LaGa6Zn [P4/mmm, no. 123] by optB88-vdW -> volume per atom 20.5 Å3/atom
Al3NAs2 [I-4m2, no. 119] by DFT (r2SCAN) -> lowest zone-centre optic mode frequency (negative when imaginary) 95.33 1/cm, κl,avg (300 K) 23.66 W/(m·K), 300 K lattice thermal conductivity (LTC) transverse to the c axis 26.65 W/(m·K), orientation-averaged phonon thermal conductivity at 300 K for isotopically pure material 23.66 W/(m·K)
YIrGa5 [P4/mmm, no. 123] by MACE-MPA-0 (machine-learned potential) -> E_form -0.57 eV/atom
MgSiPSb [I212121] by MACE-MPA-0+D3(BJ) (machine-learned potential) -> GH 19.04 GPa, Young's modulus E in the Hill approximation 51.92 GPa, VRH Poisson's ratio 0.364, longitudinal sound speed in the polycrystalline material 5.025 km/s, S-wave velocity of the polycrystalline material 2.326 km/s, Debye characteristic temperature from elastic data 269.7 K
Pt3C [R-3c] by DFT (PBEsol) -> highest Gamma-point phonon wavenumber of the calculated cell 531.1 1/cm
GaAl2N3 [I-4m2, no. 119], [001] axis strained uniaxially by -1.5% by PET-OMat-S+D3(BJ) (machine-learned potential) -> strain energy per atom 1.394 meV/atom, stress along the uniaxial loading direction (positive for tension) -2.769 GPa
Cu3InGa2Te6 [Cm, no. 8] by hybrid DFT (HSE06) -> E_form -0.36 eV/atom
In4AlAs5 [I-4, no. 82] by DFT (r2SCAN) -> volume per atom 27.2 Å3/atom
SrYAuSTe2 [Cmcm, no. 63] by PET-OMAD-S+D3(BJ) (machine-learned potential) -> E_form -1.39 eV/atom
Ba2AuCu [R3m, no. 160], [1-100] axis strained uniaxially by +2.4% by DFT (PBEsol) -> lowest zone-centre optic mode frequency (negative when imaginary) 45.74 1/cm
CaScZn4 [Pmmm, no. 47], +1% equibiaxial strain in (001) by PET-MAD-S 1.6 (machine-learned potential) (remark: without LO-TO splitting) -> ω_max(Γ) 220 1/cm
Rb2ZrClI3Br2 [Cm, no. 8] by PET-MAD-S 1.6 (machine-learned potential) -> E_form -1.84 eV/atom
SrPbHf2S4O2 [Imm2, no. 44] by DFT (PBEsol) -> E_form -1.98 eV/atom
La2AgAuIn2Ga4 [C2], -0.8% biaxial strain in the (001) plane by PET-OMat-S (machine-learned potential) -> strain energy per atom 1.159 meV/atom, mean in-plane stress σ∥ (positive = tensile) -1.010 GPa
Ba4SrAu2S8 [I4/mmm, no. 139] by MACE-MPA-0 (machine-learned potential) -> compression modulus 40 GPa
HfZrS3Te [Cm, no. 8], +0.75% equibiaxial strain in (100) by r2SCAN+D3(BJ) -> lowest zone-centre optic mode frequency (negative when imaginary) 63.51 1/cm
TiMoSi2C4 [P3m1], at 12 GPa by DFT (r2SCAN) (remark: without LO-TO splitting) -> ω_max(Γ) 832 1/cm
Fr6Te2SeS [P3, no. 143] by TM -> volume per atom 47.9 Å3/atom
ScPdBi [F-43m, no. 216], at the lattice parameters of LaPdBi by DFT (r2SCAN) -> average nearest-neighbor distance ⟨dNN⟩ 2.999 angstrom, ⟨d⟩ from the Sc site to its 4 NNs 2.999 angstrom
SrCaSi [F-43m] by DFT (LDA) -> E_form -0.42 eV/atom
TiPd5 [Cmmm] by mBEEF -> volume per atom 14.7 Å3/atom
H2SO4 [C2/c], at 1.5 GPa by HSE06+D3(BJ) -> volume per atom 10.0 Å3/atom [experiment: H2SO4 (C2/c) at ambient pressure: volume 11.15 Å³/atom (diffraction)]
AlBP2 [P3m1, no. 156], P = 1.5 GPa by DFT (LDA) -> calculated lowest direct bandgap 1.342 eV
Nb2Ru3Co [R-3m, no. 166], at the lattice parameters of Nb2Fe3Co by WC -> density of electronic states g(E) within roughly 0.2 eV on either side of the Fermi level 0.987 states/eV per atom
C2BrNO [P-1], at 3 GPa by HSE06+D3 -> a 3.746 angstrom, b-axis length 6.682 angstrom, unit-cell parameter c 7.116 angstrom, ρ_calc 2.781 g/cm³, average nearest-neighbor distance ⟨dNN⟩ 1.313 angstrom, shortest O nearest-neighbour distance 1.192 angstrom
Ba2HfTiRh2As4 [C222, no. 21], at the lattice parameters of Ba2HfTiRh2P4 by HISS+SOC -> density of electronic states g(E) within roughly 0.2 eV on either side of the Fermi level 0.294 states/eV per atom
Si6Ge5C [P31m, no. 157] by mBEEF -> calculated energy gap 0.64 eV
copper indium ditelluride (CuInTe2) [I-42d, no. 122], [100] axis strained uniaxially by -2% by DFT (r2SCAN) -> calculated energy gap 0.38 eV [experiment: CuInTe2 (I-42d): band gap 0.97 eV (single crystal, 300 K, direct, n-type, In-annealed, optical absorption)]
Hf3W3Ge2Si [P-62m] by MACE-MPA-0 (machine-learned potential) (remark: without LO-TO splitting) -> ω_max(Γ) 411 1/cm
TiSn3O8 [C222, no. 21] by hybrid DFT (HSE06) -> calculated energy gap 4.40 eV
niobium(IV) telluride (NbTe2) [R3m, no. 160] by HSE06+D3(BJ) -> lowest zone-centre optic mode frequency (negative when imaginary) 111.4 1/cm
Sr2Sb2O5 [C2/m] by HISS -> calculated energy gap 2.90 eV